Formula, Space group, System, measured, Theory, Remark, Result
NZP-type RbHf2(PO4)3, -, -, -, DFT-r2SCAN, -, Frohlich constant for electrons 5.60; hole Fröhlich parameter α_h 6.07; average LO phonon energy 64 meV
Ag3Mg2SbO6, P3112, -, -, DFT-r2SCAN, -, elastic constant C11 195 GPa; elastic constant C12 59.8 GPa; elastic constant C13 62.3 GPa; elastic constant C33 397 GPa; elastic constant C44 11.7 GPa; elastic constant C15 0.2 GPa
Bi7O5F11, C2, -, -, DFT-r2SCAN, -, position of the strongest Raman peak 155 cm-1; area percentage of the strongest Raman peak 16; Raman scattering efficiency S of the strongest mode 120 ×10⁻⁹ per cm per sr; sum of the scattering efficiencies of all Raman lines 800 ×10⁻⁹ per cm per sr; mean optical dielectric constant 3.95
NaAcPo2, R-3m, T/K = 300, -, r2SCAN+rVV10, -, phonon frequency at 50% of cumulative κ_lat (grain size 100 nm) 36 cm-1; phonon frequency at 90% of cumulative κ_lat (grain size 100 nm) 75 cm-1
SrPr2Sc2O7, I4/mmm, -, -, DFT-r2SCAN, 4f levels left out, computed direct gap E_g^dir 4.25 eV
PbTe, P63/mmc, -, "PbTe (rocksalt, Fm-3m): highest zone-centre phonon = 31.46 cm⁻¹ (296 K, inelastic neutron scattering)", r2SCAN+rVV10, without LO-TO splitting, maximum zone-center phonon frequency (no LO-TO splitting) 110 cm-1
NiSeO4, Cmcm, T/K = 300, -, r2SCAN+U, -, κ_L 11 W m-1 K-1; isotopically pure lattice thermal conductivity 11 W m-1 K-1; lattice thermal conductivity at a crystallite size of 100 nm 7.1 W m-1 K-1; thermal diffusivity α (lattice only) 4.2 mm²/s; isochoric volumetric heat capacity 2.57 MJ/(m³ K); heat-capacity-weighted anharmonic phonon linewidth as a percentage of frequency 1.6
Ca3NbN3, Cmcm, -, -, DFT-r2SCAN, without LO-TO splitting, maximum zone-center phonon frequency (no LO-TO splitting) 772 cm-1
RbCa2Ta3O10, P4/mmm, -, -, DFT-r2SCAN, has imaginary modes; without LO-TO splitting, maximum zone-center phonon frequency (no LO-TO splitting) 936 cm-1
La2GeO4(CO3), P-1, -, -, DFT-r2SCAN, -, average phonon frequency of the La atoms 133 cm-1; average phonon frequency of the Ge atoms 301 cm-1; average phonon frequency of the C atoms 999 cm-1; average phonon frequency of the O atoms 455 cm-1
RbNaThCl6, P-31c, -, -, r2SCAN+rVV10, has imaginary modes, largest imaginary phonon frequency -11 cm-1; upper limit of the phonon spectrum 297 cm-1; highest long-wavelength LO phonon frequency ω_LO 297 cm-1
NaEuAsS4, Ama2, -, -, PBEsol+U, -, high-frequency dielectric constant ε_∞ 5.73; ionic permittivity 4.62; index of refraction (n) 2.39; birefringence 0.013; R (below E_g) 0.169; high-frequency polarizability α_∞ 24.2 Å³ per formula unit